Compound  Space group  Case  Functional  Remark  Result  expt.
Cu₂FeSnTe₄ (copper iron tin telluride)  I-42m, #121  temperature: 300  DFT-HSE06  without scattering by spins  lattice thermal conductivity in its best direction at 300 K by the Boltzmann equation in HSE06 7.89 W/(m K); mean lattice thermal conductivity with one isotope of each element at 300 K by the Boltzmann equation in HSE06 7.76 W/(m K); lattice thermal conductivity along a at 300 K by the Boltzmann equation in HSE06 7.89 W/(m K); lattice thermal conductivity along b at 300 K by the Boltzmann equation in HSE06 7.89 W/(m K); lattice thermal conductivity along c at 300 K by the Boltzmann equation in HSE06 7.15 W/(m K)  -
InVO2(SeO3)2  Pm  -  DFT-HSE06  -  computed band gap 3.19 eV  -
inverse trirutile Cr2WO6  P42/mnm  -  derived from displacements and Berry phases for the dielectric response (r²SCAN+U)  -  lowest polar vibration 247 cm⁻¹  -
Y5Se7  C2/m  -  DFT-PBEsol  -  volume 25.1 Å³/atom  -
Cs₂VAs₂ (cesium vanadium arsenide)  Ibam, #72  -  r²SCAN+rVV10  the magnetic order is undecided  largest atomic moment 1.33 μB; magnetisation 0.00 T; lead of parallel spins over the best other order -1 meV per magnetic atom  -
HfZrC  Imma  -  phonons alone in r²SCAN, at 300 K  -  mean free path of electrons at 300 K in r2SCAN 11.0 nm  -
RbNbO(P₂O₇)  P2₁/c, #14  -  r²SCAN, of the electrons alone, at long wavelengths  -  birefringence 0.092; refractive index 1.651  -
BaV₃O₈ (barium vanadium oxide)  P2₁/m, #11  -  r²SCAN, at 300 K with vibrations  -  volume at 300 K with vibrations by r2SCAN 13.61 Å³ per atom  -
Zr₅Sn₄ intermetallic  P6₃/mcm, #193  -  DFT-r2SCAN  -  ratio of the second-greatest to the greatest of the three principal plasma energies 0.61; share of sunlight that a flat surface absorbs 48 %; plasmonic quality −ε1/ε2 at 1550 nm 0.00; reflectance at 1550 nm 61 %; contrast of the reflectance between polarisations at 1550 nm 11 points  -
NiSb2O4  P42/mbc  -  DFT-r2SCAN  -  shear modulus 22 GPa; Young's modulus 58 GPa  -
zircon-type TmVO₄  -  -  DFT-r2SCAN  -  volume 12.8 Å³/atom  volume 12.66 Å³/atom (diffraction)
Y5SnTe4  I4/m  -  r²SCAN+rVV10  -  volume 29.2 Å³/atom  -
Y₄PtGa₃ intermetallic  Imm2, #44  -  r²SCAN with the coupling to phonons  -  Sommerfeld coefficient γ in r2SCAN 13.79 mJ/(mol K²)  -
Zn₄TeSe₃  R3m, #160  -  DFT-HSE06  -  computed least direct gap 1.48 eV  -
InTe  I4/mcm  -  HSE06+D3  -  computed band gap 0.00 eV  band gap 0.22 eV (polycrystal, optical absorption)
Hf₂Sb₃Te  Cm, #8  -  a learned potential, harmonic, on a structure that the potential relaxed and DFT didn't  -  lowest optical phonon at Γ (negative if imaginary) by a learned potential 84 cm⁻¹; highest phonon at Γ without the LO shift by a learned potential 186 cm⁻¹; lowest phonon among the waves that double the cell (negative if imaginary) by a learned potential 45 cm⁻¹; most imaginary phonon (negative, or 0 if there is none) by a learned potential 0 cm⁻¹; top of the phonon spectrum by a learned potential 187 cm⁻¹; mean phonon frequency by a learned potential 124 cm⁻¹  -